Simulation summary

With HSE06+D3, we obtain for HfZr$_3$Se$_{12}$ (hafnium zirconium selenide) [Cm] (+3% uniaxial strain along [010]) a cell volume per atom of 24.5 A^3/atom.

Calculations on C6H6Ga2F2O4 [P-1] with HSE06+D3 yield a cell volume per atom of 10.8 A^3/atom.

In experiments on C30H16N9 (P-1) at ambient pressure, the volume is 11.43 Å³/atom (100 K, diffraction). Calculations on C30H16N9 [P-1] (at 1 GPa) with r2SCAN+D3(BJ) yield a cell volume per atom of 10.4 A^3/atom.

Calculations on the Ti-Sn compound Ti$_3$Sn [Pm$\bar{3}$m] with SevenNet-0 (machine-learned potential) yield a cell volume per atom of 18.1 A^3/atom.

With MACE-MPA-0 (machine-learned potential), we obtain for Rb2KIn3Sb2 [R-3m] a cell volume per atom of 37.6 A^3/atom.

Calculations on Ba$_2$CdSe$_2$F$_2$ [P$\bar{4}$m2] with PET-MAD-S 1.6 (machine-learned potential) yield a cell volume per atom of 25.1 A^3/atom.

Calculations on V2GaS4 [Fd-3m] with GGA-PBEsol (remark: not the ground state) yield a cell volume per atom of 17.7 A^3/atom.

Experimentally, unstrained P (Cmce) has a volume of 19.03 Å³/atom (293 K, diffraction). With vdW-DF2, we obtain for P [R$\bar{3}$m] (-1.2% uniaxial strain along [0001]) a cell volume per atom of 29.4 A^3/atom.

Calculations on Ni2AgCu5 [C2/m] (-2% biaxial strain in the (010) plane) with EAM (force field) yield a cell volume per atom of 12.4 A^3/atom.

With GGA-PBEsol, we obtain for the Mo-Ru compound MoRu$_5$ [Cmmm] a cell volume per atom of 13.7 A^3/atom.

Calculations on the Pd-Ni-Cu-Sn compound PdNiCuSn [Pmmm] with HSE06 hybrid DFT yield a cell volume per atom of 14.3 A^3/atom.

Calculations on InGaBi2 [Amm2] with GGA-PBEsol yield a cell volume per atom of 34.6 A^3/atom.

Calculations on Sc$_2$AsSb [P6$_3$/mmc] with MACE-MPA-0 (machine-learned potential) yield a cell volume per atom of 23.0 A^3/atom.

With HSE06+D3, we obtain for C$_{12}$H$_{12}$N$_2$Se$_2$ [P$\bar{1}$] (at 3 GPa) a cell volume per atom of 9.2 A^3/atom.

Experiment gives InSb (F-43m) a volume of 33.98 Å³/atom (diffraction). Calculations on B1 InSb with SevenNet-0 (machine-learned potential) yield a cell volume per atom of 28.9 A^3/atom.

As measured, C5BCl2MnO5 (Fdd2) at ambient pressure has a volume of 17.30 Å³/atom (173 K, diffraction). Calculations on C$_5$BCl$_2$MnO$_5$ [Fdd2] (at 2 GPa) with r2SCAN+rVV10 yield a cell volume per atom of 14.5 A^3/atom.